Computed values

ordered Sn0.5Ge0.25Si0.25(11-20) slab (space group P3m1), H-terminated 6.3 Å slab
functional: DFT (PBEsol)
surface formation energy with respect to the bulk and H2 molecules: 0.181 J/m^2

bct tin(110) slab (space group I4/mmm), d_slab = 10.0 Å
functional: DFT-LDA
work function φ: 4.38 eV
lab value: Sn (I41/amd): work function 4.4 eV (clean surface in vacuum)

Al3Ge (space group P6_3/mmc)
functional: DFT (PBE)
formation energy from the elements: 0.11 eV/atom

α-HGaO2(010) slab (space group Pnma), d_slab = 6.0 Å
functional: DFT-LDA
remark: doubtful: it includes the strain energy of another functional's geometry
surface energy γ: 1.80 J/m^2

YSc2InN4 (space group Pmm2)
functional: PET-OMat-S (machine-learned potential)
V/N: 12.7 Å3/atom

Cd2ZnS3 (space group C2), (100) surface, 6.0 Å film
functional: DFT (PBEsol)
average nearest-neighbor distance: 2.337 Å
slab thickness between the outermost nuclei: 4.365 Å
shortest interatomic distance: 2.255 Å

ordered Cd0.2Hg0.8S (space group I-4m2), neutral cadmium self-interstitial (Cd(i)), vs. pure elements, 30 atoms/cell
functional: r2SCAN meta-GGA
remark: doubtful: it includes the strain energy of another functional's geometry
E_form: 1.85 eV

fergusonite yttrium niobate (space group C2/c), titanium substitutional on niobium (TiNb), 1 in every 4 substituted
functional: DFT (PBEsol)
remark: doubtful: the moment doesn't fit the electron count, so bands are partly filled on this k-mesh
total magnetic moment per cell: 0.875 Bohr magnetons
maximum atom-resolved spin moment: 0.124 Bohr magnetons

GeBi2Te4, neutral tellurium-on-bismuth antisite (TeBi) in a sheet, 28-atom supercell
functional: DFT (PBE)
remark: doubtful: the moment doesn't fit the electron count, so bands are partly filled on this k-mesh
total magnetic moment per cell: 0.556 Bohr magnetons
maximum atom-resolved spin moment: 0.145 Bohr magnetons

WCuAl4(110) slab (space group Cmme), d_slab = 9.0 Å
functional: EAM (force field)
surface energy γ: 1.29 J/m^2

strontium fluoride, thin film exposing the (110) face, thickness ≈ 8 Å, Ca substituted for the outermost Sr
functional: DFT (PBEsol)
electron affinity (EA): 1.18 eV

GeC (space group P-6m2), sheet, 1 layer
functional: PET-OMat-S (machine-learned potential)
remark: doubtful: it includes the strain energy of another functional's geometry
formation energy from the elements: 0.78 eV/atom

Fe4B3 (space group C2/c), (001) surface, 3.7 Å film
functional: DFT (PBE)
surface energy γ: 3.31 J/m^2

KMgAs(11-20) slab (space group P6_3mc), d_slab = 6.7 Å
functional: revPBE+D3
electron affinity (EA): 2.44 eV

Zn5C2Te (space group P31m), neutral missing carbon atom (VC), 24-atom supercell, -2% in-plane biaxial strain, (0001)-oriented in the ordered crystal's frame
functional: DFT (PBE)
computed energy separation between the highest filled and lowest empty states: 0.000 eV

ScGaAl2N4 (space group P2/m)
functional: PET-OMat-S (machine-learned potential)
V/N: 9.6 Å3/atom

WC-type NbN (space group P-6m2), (11-20) surface, 7.4 Å film
functional: rVV10
computed band-gap energy: 0.00 eV
lab value: bulk NbN (phase not stated): band gap 0 eV (a metal, no gap)

Ta3NbSi4C8 (space group P3m1), neutral Ta vacancy (site 1 of 3), 48-atom cell
functional: DFT (PBE)
DOS within ~0.4 eV of EF: 0.263 states/eV per atom

RuRhAgAl (space group F-43m)
functional: DFT (PBE)
V/N: 14.8 Å3/atom

sphalerite-type cadmium telluride(110) slab, d_slab = 11.3 Å
functional: DFT (PBE)
electron affinity (EA): 4.03 eV
lab value: CdTe (F-43m): electron affinity 4.28 eV (p-type)

ScIn3Si4O14 (space group C2)
functional: DFT (PBE)
remark: doubtful
directionally averaged hole effective mass (harmonic mean): 2.346 m0

HfVS4 (space group P2/m), 2D sheet, number of layers: 1
functional: PBE+D3(BJ)
DOS within ~0.2 eV of EF: 0.448 states/eV per atom
spin polarization near the Fermi level: 91.08 %
maximum atom-resolved spin moment: 1.026 Bohr magnetons

Fe2Co, thin film exposing the (001) face, slab thickness ca. 12 Å, Miller indices {110} referred to the underlying cubic lattice
functional: DFT (PBE)
a-axis lattice constant: 2.833 Å
b-axis length: 4.035 Å
average nearest-neighbor distance: 2.431 Å
vertical distance between the top and bottom atoms: 9.958 Å

SnSi5 (space group P3m1), (11-20) surface, 5.9 Å film, hydrogen-capped
functional: HSEsol
electron affinity (EA): 3.21 eV

cadmium fluoride, thin film exposing the (111) face, thickness ≈ 10 Å, H substituted for the outermost F
functional: HSE06@PBE
electron affinity (EA): 3.13 eV

HfZrCN (space group R3m)
functional: DFT (PBEsol)
remark: doubtful: it includes the strain energy of another functional's geometry
formation energy from the elements: -1.64 eV/atom

AlN (space group F-43m)
functional: r2SCANh
computed band-gap energy: 4.64 eV
lab value: band gap 5.34 eV (zinc blende, indirect)

In3Ga2P4As(010) slab (space group Imm2), d_slab = 4.1 Å
functional: DFT (PBEsol)
electron affinity (EA): 3.79 eV

B2 ScCu (space group Pm-3m)
functional: DFT (PBE)
V/N: 17.2 Å3/atom
lab value: volume 17.26 Å³/atom (diffraction)

RuIrO4 (space group P-42_1m)
functional: r2SCAN meta-GGA
V/N: 10.6 Å3/atom

CuPt-ordered In0.5Ga0.5As(11-20) slab (space group R3m), d_slab = 8.3 Å
functional: r2SCAN meta-GGA
average nearest-neighbor distance: 2.487 Å
slab thickness between the outermost nuclei: 7.068 Å
shortest interatomic distance: 2.429 Å

PbSi3C2Ge2 (space group Cmm2)
functional: SCAN
computed band-gap energy: 0.00 eV